Within r2SCAN, nickel disilicide (NiSi₂) (Fm-3m, #225) is found to have a volume of 13 A^3/atom. When NiSi2 (Fm-3m) is measured, the volume is 13.17 Å³/atom (diffraction). berthierite (FeSb₂S₄) was studied in r2SCAN, where its net spin moment equals 0.0 μB per atom.